According to rSCAN, ScAlO3 in R3c, #161 has a directionally averaged hole effective mass (harmonic mean) of 1.129 mₑ.

At the PBEsol level, orthorhombic CsPbBr3 in Pnma shows a directionally averaged hole effective mass (harmonic mean) of 1.439 mₑ. In the lab, it shows a hole mass of 0.26 m_e (angle-resolved photoelectron spectroscopy).

According to PBE+D3(BJ), InGa5Al2Se8 in P3m1, #156 ((0001)-plane biaxial strain: +3%, cell clamped out of plane) has a directionally averaged hole effective mass (harmonic mean) of 0.195 mₑ, an elastic strain energy of 14.57 meV per atom and a direction-averaged in-plane stress σ_ip (positive for tension) of 2.959 GPa.

At the PW91 level, PbB2SiO6 in R-3, #148 shows a directionally averaged hole effective mass (harmonic mean) of 1.457 mₑ.